{"compound": "TaSTe", "space_group": "R3m", "method": "PBE+D3(BJ)", "electronic density of states near the Fermi level (within about 0.2 eV) [states/eV per atom]": 0.718, "⟨vF⟩ [10⁵ m/s]": 3.979}
{"compound": "CdMgZn2Se4", "space_group": "P-42m", "method": "PBEsol+D3(BJ)", "CBM effective mass [m_0]": 0.10}
{"compound": "Si3CGe2", "space_group": "Cm", "system": "neutral Si vacancy (next to 2 C), 30-atom cell, from the pure elements", "method": "DFT (PBE)", "remark": "doubtful: it includes the strain energy of another functional's geometry", "ΔEf [eV]": 1.6}
{"compound": "tetragonal LaC2", "system": "N(C), substitution level 1/16", "method": "DFT (r2SCAN)", "energy of substitution [eV]": -1.3}
{"compound": "AlN", "system": "(001)-oriented slab, roughly 8 Å in thickness, outermost Al sites occupied by In", "method": "DFT (r2SCAN)", "average nearest-neighbor distance ⟨dNN⟩ [Å]": 2.020, "thickness between the outermost atoms [Å]": 6.876, "first-neighbor distance from a substitutional site to the film's host atoms [Å]": 2.024}
{"compound": "Si3Se2O4", "space_group": "C2, monoclinic", "system": "Sb(Si) (4-fold site), substitution level 1/9", "method": "PBE+D3(BJ)", "remark": "doubtful: it includes the strain energy of another functional's geometry", "energy of substitution [eV]": 2.7}
{"compound": "ordered Hf0.25Zr0.25Ti0.5O2", "space_group": "Imm2, orthorhombic", "system": "(100) surface, 10.1 Å thin film", "method": "SCAN", "remark": "doubtful: it includes the strain energy of another functional's geometry", "γ_surf [J/m^2]": 1.1}
{"compound": "β-InSe", "space_group": "P63/mmc, hexagonal", "system": "two-dimensional crystal, 3L", "method": "r2SCAN+D3(BJ)-ATM", "VBM depth below vacuum [eV]": 5.8}
{"compound": "orthorhombic tridymite (SiO2)", "space_group": "C2221", "system": "(110) surface, 4.4 Å film", "method": "rigid-ion Morse (force field)", "γ_surf [J/m^2]": 1.3, "observed": "SiO2 (amorphous): mean surface energy = 0.27 J/m² (surface enthalpy)"}
{"compound": "Ag", "space_group": "Fm-3m", "method": "DFT (PBE)", "mean atomic volume [Å3/atom]": 18, "observed": "volume = 17.06 Å³/atom (diffraction)"}
{"compound": "CoNiIrSi6", "space_group": "Imm2", "method": "DFT (r2SCAN)", "ΔHf [eV atom⁻¹]": -0.5}
{"compound": "SnSi2Ge3C6", "space_group": "Cm", "method": "SCAN", "remark": "doubtful: it includes the strain energy of another functional's geometry", "ΔHf [eV atom⁻¹]": 0.3}
{"compound": "SrCaZnN2", "space_group": "Cmcm, orthorhombic", "method": "DFT (PBEsol)", "ΔHf [eV atom⁻¹]": -0.7}
{"compound": "PdNi", "space_group": "R-3m, rhombohedral", "system": "(11-20) surface, 8.1 Å thin film", "method": "DFT (LDA)", "theoretical Eg [eV]": 0.0}
{"compound": "MnNiF4", "space_group": "Cmmm, orthorhombic", "system": "Cu(Ni), substitution level 1/4", "method": "DFT (PBEsol)", "a [Å]": 6.650, "lattice parameter b [Å]": 6.689, "c-axis length [Å]": 3.175, "mean dopant–neighbour distance over the 6 closest atoms [Å]": 2.089, "volumetric strain based on volume per atom [%]": 0.017}
{"compound": "ordered Hg0.5Zn0.5Te", "space_group": "P3m1, trigonal", "system": "Ga(Zn), 25% Ga-doped", "method": "DFT (PBE)", "a [Å]": 4.580, "c-axis length [Å]": 7.477, "mean dopant–neighbour distance over the 4 closest atoms [Å]": 2.833, "volumetric strain based on volume per atom [%]": 2.441}
{"compound": "Ca2CuO2Br2", "system": "S substituting for Br in a sheet, 1 in 8", "method": "optB88-vdW", "remark": "doubtful: it includes the strain energy of another functional's geometry", "energy of substitution [eV]": 1.7}
{"compound": "HfRu2IrO8", "space_group": "P2/m", "method": "SCAN", "electronic density of states near the Fermi level (within about 0.4 eV) [states/eV per atom]": 0.499}
{"compound": "ScBi2AlO6", "space_group": "R3, rhombohedral", "system": "neutral V(Bi) (site 2 of 2), supercell size: 30 atoms", "method": "DFT (PBEsol)", "average displacement of first-nearest-neighbor atoms away from the defect site [Å]": 0.138, "largest displacement of a host atom [Å]": 0.408}
{"compound": "B2NP", "space_group": "R3m, rhombohedral", "system": "neutral B(P), 52 atoms per supercell, pure elements as reference", "method": "DFT (LDA)", "remark": "doubtful: it includes the strain energy of another functional's geometry", "ΔEf [eV]": 1.2}
{"compound": "anti-CdI2-type Ti2O", "space_group": "P-3m1", "system": "(10-10) surface, 10.3 Å film", "method": "DFT (r2SCAN)", "γ_surf [J/m^2]": 3.0}
{"compound": "ordered InP0.8As0.2", "space_group": "I-4m2, tetragonal", "system": "(100) surface, 6.4 Å thin film", "method": "DFT (r2SCAN)", "electron affinity [eV]": 4.5}
{"compound": "Ga2AlAs3", "space_group": "Imm2, orthorhombic", "system": "(010) surface, 12.2 Å thin film", "method": "DFT (LDA)", "remark": "doubtful: it includes the strain energy of another functional's geometry", "γ_surf [J/m^2]": 0.8}
{"compound": "GaAlSbBi", "system": "(11-20)-oriented slab, approximately 9 Å thick, indexed in the ordered unit cell, with P on the outermost Bi sites", "method": "HSE06@PBE", "theoretical Eg [eV]": 1.1}
{"compound": "Sc2AlN3", "space_group": "P-3m1, trigonal", "system": "(10-10) surface, 13.4 Å thin film", "method": "DFT (PBE)", "γ_surf [J/m^2]": 2.9}
{"compound": "LaSi2NbO8", "space_group": "I-4m2, tetragonal", "system": "(100) surface, 6.9 Å thin film", "method": "DFT (PBE)", "VBM depth below vacuum [eV]": 7.1}
{"compound": "PbGe", "space_group": "F-43m", "system": "(110) surface, 4.6 Å film", "method": "DFT (PBE)", "VBM depth below vacuum [eV]": 4.3}
{"compound": "In2PBi", "space_group": "R3m, rhombohedral", "system": "(11-20) surface, 8.8 Å thin film", "method": "DFT (PBE)", "γ_surf [J/m^2]": 0.3}
{"compound": "InGaAlAs3", "space_group": "P3m1, trigonal", "method": "DFT (PBEsol)", "elastic tensor component C33 [GPa]": 127.1, "elastic tensor component C44 [GPa]": 29.98}
{"compound": "Fe3Ni2", "space_group": "C2/m, monoclinic", "system": "(100) surface, 11.6 Å thin film", "method": "DFT (PBE)", "average nearest-neighbor distance ⟨dNN⟩ [Å]": 2.392, "separation of the film's two opposite outermost atomic planes [Å]": 10.12, "smallest interatomic separation [Å]": 2.322}
{"compound": "La3Y", "space_group": "P63/mmc, hexagonal", "system": "Ca(Y), substitution level 1/6", "method": "WC", "electronic density of states near the Fermi level (within about 0.4 eV) [states/eV per atom]": 1.720}
{"compound": "trigonal magnesium zinc selenide MgZn2Se3", "space_group": "P3m1", "system": "boron on the zinc site (site 2 of 2), 1 out of 8", "method": "DFT (r2SCAN)", "remark": "doubtful: the moment doesn't fit the electron count, so bands are partly filled on this k-mesh", "total magnetic moment per cell [μB]": 0.665, "largest single-site spin moment (m_max) [μB]": 0.145}